Simulation summary

Q: What does r²SCAN give for Al1 B3 N4 in P-4m2, #115?
A: The mean atomic volume is 6.9 Å^3/atom.

Task: estimate the r²SCAN result for Ga2PSb in Cm (on the lattice of Ga2AsSb).
Answer: lowest optical phonon frequency at Γ (imaginary shown as negative) 55.78 cm-1

Q: What does r²SCAN+SOC give for Al4 Nb3 Ta1 V4 in Pmm2, #25?
A: The DOS within ~0.4 eV of E_F is 0.810 states/eV per atom and the mixing energy relative to TaVAl and NbVAl in the Imma structure is 1.298 meV per atom.

Task: estimate the PET-OMAD-S (machine-learned potential) result for Cu1 N1 V2 Zr1 in P4/mmm, #123.
Answer: Hill-averaged shear modulus G_H 68.64 GPa, E_VRH 183.5 GPa, C11 348.2 GPa, C12 161.5 GPa, C13 74.14 GPa and C33 375.2 GPa

Q: What does DFT-LDA give for Au1 Ca2 P1 in Fm-3m, #225?
A: The Hill-averaged shear modulus G_H is 38.22 GPa, the E_VRH is 96.55 GPa, the C11 is 140.7 GPa, the C12 is 31.53 GPa and the C44 is 30.00 GPa.

Q: What does r²SCAN+rVV10 give for Cd2 In1 N4 P1 in Pmn21, #31?
A: The theoretical band gap E_g is 0.56 eV.

Q: What does GGA-PBEsol give for O6 Sr2 Ta1 Tl1 in C2/m, #12?
A: The Hill-averaged shear modulus G_H is 50.21 GPa, the E_VRH is 134.7 GPa, the Poisson's ratio (Voigt–Reuss–Hill average) is 0.341, the longitudinal sound speed in the polycrystalline material is 5.165 km s⁻¹ and the transverse elastic wave velocity in the polycrystal is 2.535 km s⁻¹.

Task: estimate the Stillinger-Weber (force field) result for Cd2ZnSe2Te in I-4m2.
Answer: mean atomic volume 27.8 Å^3/atom

Q: What does MS1 give for Ti3AuN in Pm-3m?
A: The mean atomic volume is 14.0 Å^3/atom.

Task: estimate the PET-OMAD-S (machine-learned potential) result for Ba1 Ga1 Pd1 Sr1 in R3m, #160.
Answer: mean atomic volume 35.9 Å^3/atom

Task: estimate the r²SCAN result for In4P3N in P-43m.
Answer: mean atomic volume 22.9 Å^3/atom

Q: What does GGA-PBEsol give for LaPdSi in I41md (+2.25% uniaxial strain along [110])?
A: The DOS within ~0.2 eV of E_F is 0.638 states/eV per atom, the strain energy per atom is 2.947 meV per atom and the uniaxial stress (+ tensile, − compressive) is 1.958 GPa.

Q: What does DFT-LDA give for Hf1 Mo2 Pt2 Ti3 in I4mm, #107 (+2.4% equibiaxial strain in (110))?
A: The theoretical band gap E_g is 0.00 eV.

Q: What does SevenNet-0+D3(BJ) (machine-learned potential) give for Cl1 La1 Se1 in F-43m, #216?
A: The longitudinal sound speed in the polycrystalline material is 3.828 km s⁻¹, the transverse elastic wave velocity in the polycrystal is 1.418 km s⁻¹ and the Debye temperature Θ_D from the average sound velocity is 158.6 K.

Q: What does GGA-PBEsol give for HfS (hafnium monosulfide) in I41md, #109 (-2% equibiaxial strain in (001))?
A: The strain energy per atom is 14.29 meV per atom and the mean in-plane stress σ_∥ (positive = tensile) is -7.041 GPa.

Task: estimate the HLE17 result for Al1 Bi1 In1 P1 in Pmm2, #25.
Answer: DOS within ~0.2 eV of E_F 0.037 states/eV per atom

Task: estimate the DFT-LDA result for Pd2 Pt1 Zr1 in P4/mmm, #123.
Answer: DOS within ~0.2 eV of E_F 0.222 states/eV per atom and average electron speed at the Fermi level 3.381 10⁵ m/s

Task: estimate the r²SCAN+D3(BJ)-ATM result for SiO2 (silicon(IV) oxide) in C2221, #20 (sheared by +3.6% between the [100] and [010] axes).
Answer: theoretical band gap E_g 6.33 eV
Experimentally, unstrained SiO2 (phase not stated) has a band gap of 9.0 eV (indirect).

Task: estimate the r²SCAN+rVV10 result for S4 Se1 Te1 Y4 in C2/m, #12 (remark: doubtful: it includes the strain energy of another functional's geometry).
Answer: ΔH_f -2.29 eV atom⁻¹

Q: What does MACE-MPA-0 (machine-learned potential) give for Ge1 O1 Sc3 in Pm-3m, #221?
A: The ΔH_f is -1.56 eV atom⁻¹.

Task: estimate the HSE result for NaH (sodium hydride) in R3m, #160.
Answer: theoretical E_g^dir 4.575 eV

Q: What does r²SCAN give for Zr2AgGa in Fm-3m?
A: The mean atomic volume is 19.4 Å^3/atom.

Q: What does DFT-LDA give for K1 La1 O2 in P63/mmc, #194 (remark: doubtful: it includes the strain energy of another functional's geometry)?
A: The ΔH_f is -2.95 eV atom⁻¹.

Task: estimate the r²SCAN result for tetragonal strontium titanium trioxide.
Answer: mean atomic volume 11.9 Å^3/atom
Experimentally, SrTiO3 (I4/mcm) has a volume of 11.84 Å³/atom (diffraction).